Calculated properties

Calculations on Sr2CuO3 [Immm] (+1% uniaxial strain along [001]) with HSE06 (remark: without LO-TO splitting) yield a top zone-centre optical mode of 528 1/cm.
With PBEsol, we obtain for Ga2Al2N3As [P3m1] (remark: without LO-TO splitting) a top zone-centre optical mode of 670 1/cm.
With r2SCAN+D3(BJ), we obtain for TaPt2SSe5 [P3m1] (at 2 GPa) (remark: without LO-TO splitting) a top zone-centre optical mode of 331 1/cm.
With PBEsol, we obtain for GaAlNAs [R3m] (remark: without LO-TO splitting) a top zone-centre optical mode of 658 1/cm.
Calculations on TaWV2C4 [P3m1] with PET-OMat-S (machine-learned potential) (remark: without LO-TO splitting) yield a top zone-centre optical mode of 728 1/cm.
Calculations on Ba2Ga2TaNbO10 [P-1] (+1.2% biaxial strain in the (001) plane) with PBEsol (remark: without LO-TO splitting) yield a top zone-centre optical mode of 868 1/cm.
Calculations on Na2MgCl4 [Cmmm] with r2SCAN (remark: without LO-TO splitting) yield a top zone-centre optical mode of 304 1/cm.
Calculations on YScSe2 [P4/mmm] with HSE06 (remark: without LO-TO splitting) yield a top zone-centre optical mode of 238 1/cm.
Calculations on SnHg2TeSSe [P21] (at 1 GPa) with PBEsol (remark: without LO-TO splitting) yield a top zone-centre optical mode of 269 1/cm.
Calculations on Au2NiGa [P4/mmm] (on the lattice of Ir2NiGa) with HSE06 (remark: without LO-TO splitting) yield a top zone-centre optical mode of 270 1/cm.
Calculations on Ga4AlAs5 [I-4m2] with PBEsol (remark: without LO-TO splitting) yield a top zone-centre optical mode of 377 1/cm.
With PBEsol, we obtain for ZnMoO4 [P2/c] (+3% uniaxial strain along [001], other dimensions held) (remark: without LO-TO splitting) a top zone-centre optical mode of 845 1/cm. As measured, unstrained ZnMoO4 (P2/c) has a highest zone-centre phonon of 878 cm⁻¹ (powder, FT-Raman).
Calculations on Pb3S2Se [C2/c] (-2.4% biaxial strain in the (001) plane) with r2SCAN (remark: without LO-TO splitting) yield a top zone-centre optical mode of 216 1/cm.
Calculations on InCu [P63/mmc] with HSE06 (remark: without LO-TO splitting) yield a top zone-centre optical mode of 241 1/cm.
Calculations on Ga2At3 [I41/amd] (+0.75% biaxial strain in the (110) plane) with LDA (remark: without LO-TO splitting) yield a top zone-centre optical mode of 128 1/cm.
With PBEsol, we obtain for InCl [Cmcm] (remark: without LO-TO splitting) a top zone-centre optical mode of 131 1/cm.